Calculations on LaAgAu2Al2 [P-3m1] with DFT-r2SCAN yield a mean Bader atomic volume of lanthanum of 22.8 Å3, a mean Bader atomic volume of silver of 18.8 Å3, a mean Bader atomic volume of gold of 30.9 Å3 and a mean Bader atomic volume of aluminum of 10.0 Å3.

Calculations on Li3VO4·8H2O [P1] with r²SCAN + spin-orbit coupling yield a r2SCAN band gap with spin-orbit coupling of 4.51 eV.

Calculations on Sn2SF2 [C2/m] with r²SCAN+rVV10 shifted to the HSE06 gap yield a refractive index at 589 nm in a direction 45° from the a axis of 2.40, a refractive index n along [010] at λ = 589 nm of 2.71 and a RI at 589 nm (44° from the c axis) of 3.13.

With DFT-r2SCAN, we obtain for Ag5Au5Sn2 [C2/m] a reflectance at 450 nm of 68 %, a reflectance at 550 nm of 75 %, a reflectance at 633 nm of 78 % and a reflectance at 650 nm of 78 %.

With DFT-r2SCAN, we obtain for AuSn2P [R-3m] a G of 37.9 GPa, an E-modulus of 97.9 GPa, a transverse contraction ratio of 0.29, a D_calc of 8.72 g cm⁻³, a bulk modulus of elasticity of 76.6 GPa and a universal anisotropy index A^U of 0.99.

With DFT-r2SCAN, we obtain for V6MnCo [P4/mmm] an elastic tensor component C11 of 256 GPa, an elastic tensor component C12 of 152 GPa, an elastic tensor component C13 of 80.9 GPa, an elastic tensor component C33 of 309 GPa, an elastic tensor component C44 of 57.2 GPa and an elastic tensor component C66 of 118 GPa.

Calculations on Ti3AuC2 MAX phase with DFT-r2SCAN yield an E_form of -0.9 eV/atom.

With DFT-r2SCAN, we obtain for Sr2Ni4AlGe3 [P-4m2] a computed bandgap of 0.0 eV.

Calculations on C10H2Cl4F3NO2 [P-1] with r²SCAN+rVV10 yield a m_e* at 6° from a of 11 mₑ and an effective mass of electrons at an angle of 15° to the normal of the ab plane of 22 mₑ.

Calculations on C18H10S2 [P2_1/c] with r²SCAN+rVV10 yield a mean net atomic charge of C from Bader analysis of -0.06 e, a mean net atomic charge of H from Bader analysis of 0.06 e and a mean net atomic charge of S from Bader analysis of 0.26 e.

With DFT-r2SCAN, we obtain for HfZrSi [Ima2] an E_form of -0.8 eV/atom.

Calculations on Sc4ON [Imma] with DFT-r2SCAN yield a density of states at the Fermi energy of 0.68 per eV per atom.

Calculations on Y3Ru2 [I4/mmm] with r²SCAN+rVV10 yield a mean net atomic charge of Y from Bader analysis of 1.33 e and a mean net atomic charge of Ru from Bader analysis of -1.99 e.

Calculations on MoMnNi2 [I4/mmm] with DFT-r2SCAN yield a G of 91.0 GPa, an E-modulus of 236 GPa, a transverse contraction ratio of 0.30, a D_calc of 9.09 g cm⁻³, a bulk modulus of elasticity of 191 GPa and a universal anisotropy index A^U of 1.8.

With DFT-r2SCAN, we obtain for CuAlO2 [I-42d] a volume of 11 Å³/atom. In experiments on CuAlO2 (R-3m), the volume is 10.04 Å³/atom (diffraction).

Calculations on PdTe [Fm-3m] with DFT-r2SCAN yield an imaginary part of the interband dielectric function at 0.5 eV of 52, an imaginary part of the interband dielectric function at 0.75 eV of 28, an imaginary part of the interband dielectric function at 1 eV of 26, an imaginary part of the interband dielectric function at 1.25 eV of 9.5, an imaginary part of the interband dielectric function at 1.5 eV of 4.1 and an imaginary part of the interband dielectric function at 2 eV of 2.2.